First-principles data

Al6P2AsSb3 in Pmm2, Cd substituting for Al (site 5 of 6), 1 in 24
functional: PW91
remark: doubtful
cell spin magnetic moment: 0.029 μB
largest on-site spin moment: 0.003 μB

InGa2AlO6 (indium gallium aluminum oxide) in R3, No. 146, Cd_Al defect, 1/4 substitution
functional: DFT-PBEsol
cell spin magnetic moment: 0.999 μB
largest on-site spin moment: 0.117 μB

VCoSi (vanadium cobalt silicide) in Pnma, No. 62, (100) slab, 5.9 Å thick
functional: RPBE
vacuum work function: 4.49 eV

ordered InP0.8As0.2 in I-4m2, No. 119, (100) slab, 8.5 Å thick
functional: DFT-r2SCAN
ionization energy: 5.37 eV

ordered In0.5Ga0.5Se in P63mc, No. 186
functional: PET-MAD-S 1.6+D3(BJ) (machine-learned potential)
wavenumber of the lowest-lying optical phonon at the Brillouin zone centre (negative if imaginary): 17.99 cm⁻¹

SnHfGe2 (tin hafnium germanide) in R3m, No. 160, (11-20) slab, 17.4 Å thick
functional: DFT-PBE
remark: doubtful: the cells may differ in a second way, such as a distortion that only some of them made, so their differences needn't come from the stated change
vacuum work function: 4.31 eV

intermetallic Ta2WMo2 in Fmmm, No. 69, (010) slab, 6.9 Å thick
functional: DFT-PBEsol
DOS within ~0.2 eV of E_F: 0.976 states/eV per atom

r-BN in R3m
functional: DFT-PBEsol
theoretical E_g: 3.97 eV
observed: optical gap = 5.95 eV (3-layer polytype, 8 K, micro-photoluminescence)

TaNbP2O10 in P4mm, No. 99
functional: PW91
average electron effective mass: 1.47 m_0

Sc2O3 in P-3m1, (0001) surface, 5.6 Å film
functional: DFT-PBEsol
surface energy per unit area: 0.61 J/m^2

GeZrO4 in Cmmm, No. 65, (010) slab, 10.0 Å thick
functional: DFT-r2SCAN
surface energy per unit area: 1.39 J/m^2

SnGeSi4O12 in C2, No. 5
functional: DFT-PBEsol
cell volume per atom: 13.7 A^3/atom